Computed values

At the r2SCAN meta-GGA level, the HfO<sub>2</sub>(101) surface (P4<sub>2</sub>/nmc) (11.9 Å film) shows an ionization potential of 7.05 eV. According to r²SCAN+D3(BJ), a sheet of SnSSe (Cm) (2 layers) (remark: doubtful) has an ionization potential of 6.44 eV. At the DFT-LDA level, the (11-20) surface of CaMg2Bi2 (P-3m1) (4.8 Å film) shows an ionization potential of 4.77 eV. According to HSEsol, a 2D sheet of ZrSSe has an ionization potential of 6.47 eV. According to HSE06@PBE, the BaSe<sub>2</sub>(010) surface (C2/c) (9.6 Å film) has an ionization potential of 4.88 eV. According to DFT (PBEsol), the SiO<sub>2</sub>(110) surface (C222<sub>1</sub>) (4.4 Å film) has an ionization potential of 8.38 eV. Experimentally, SiO2 (amorphous) has an ionisation energy of 9.4 eV. According to PBEsol+D3(BJ), the InAuSeTe(11-20) surface (R3m) (9.1 Å film) has an ionization potential of 5.25 eV. According to SCAN, the zinc-blende Si<sub>0.5</sub>Ge<sub>0.5</sub>(110) surface (F-43m) (11.9 Å film, hydrogen-capped) has an ionization potential of 4.71 eV. At the DFT (PBE) level, the zinc-blende ZnS(110) surface (F-43m) (11.6 Å film) shows an ionization potential of 6.08 eV. When the (110) surface of ZnS (F-43m) is measured, the ionisation energy is 7.5 eV ((110) face, photoemission). According to r2SCAN meta-GGA, a 2D sheet of GeSSe (P3m1) (2 layers) (remark: doubtful) has an ionization potential of 5.71 eV. At the PBE+D3(BJ) level, a 2D sheet of SnSe<sub>2</sub> shows an ionization potential of 6.15 eV. According to r2SCAN meta-GGA, the ZrSiO<sub>4</sub>(110) surface (I4<sub>1</sub>/amd) (7.0 Å film) has an ionization potential of 8.10 eV.